| crystal | space group | case | functional | remark | result | expt. |
|---|---|---|---|---|---|---|
| Pb3HgSe4 | No. 166 | - | MACE-MPA-0 (machine-learned potential) | - | elastic stiffness c11 20.12 GPa; elastic stiffness c12 84.04 GPa; elastic stiffness c13 37.16 GPa; elastic stiffness c33 66.10 GPa; elastic stiffness c44 -50.21 GPa | - |
| Sn5C4Ge | R3m | - | PET-OMAD-S (machine-learned potential) | doubtful: it includes the strain energy of another functional's geometry | enthalpy of formation 0.73 eV per atom | - |
| MoWAl2N4 | No. 156 | under uniaxial strain of -1.5% in the [0001] direction | PBEsol | - | strain averaged over the two transverse directions 0.530 % | - |
| FeCoNi2 | R-3m | - | PBE+D2 | doubtful: it includes the strain energy of another functional's geometry | enthalpy of formation 0.00 eV per atom | - |
| Cu2InGaSe4 | No. 121 | under uniaxial strain of +1.5% in the [001] direction | PBE | - | average volume per atom 24.2 Å3/atom | - |
| Na2NbSbO6 | No. 148 | - | SevenNet-0 (machine-learned potential) | - | average volume per atom 12.2 Å3/atom | - |
| TiO2-II | No. 60 | (010) biaxial strain, ε = +3% | PBE | - | harmonic average of the effective mass of holes over crystal directions 1.495 m₀; elastic strain energy 19.96 meV atom⁻¹; ⟨σ∥⟩ (tension positive) 10.30 GPa | unstrained TiO2 (anatase, I41/amd): hole mass 0.8 m_e |
| PdTe2 | No. 164 | (0001) biaxial strain, ε = +2% | RPBE | - | mean density of states in a window of roughly ±0.2 eV centred on EF 0.507 states/eV per atom; elastic strain energy 6.486 meV atom⁻¹; ⟨σ∥⟩ (tension positive) 1.913 GPa | - |
| hexagonal-diamond Ge | No. 194 | (0001) biaxial strain, ε = -1% | Tersoff (force field) | without LO-TO splitting | highest-frequency Γ mode without LO–TO splitting 339 cm-1 | unstrained Ge (4-layer polytype, P63/mmc): highest zone-centre phonon 299 cm⁻¹ (powder, Raman) |
| InGaSb2 | P3m1 | -1% biaxial strain in the (0001) plane | PBEsol | without LO-TO splitting | highest-frequency Γ mode without LO–TO splitting 207 cm-1 | - |
| perovskite KMgF3 | Pm-3m | - | GW (G0W0 from LDA) | - | calculated Eg 11.67 eV | - |
| InGa2SbAs2 | No. 156 | - | r2SCAN | doubtful | elastic stiffness c13 29.68 GPa; elastic stiffness c33 121.7 GPa; elastic stiffness c44 31.61 GPa | - |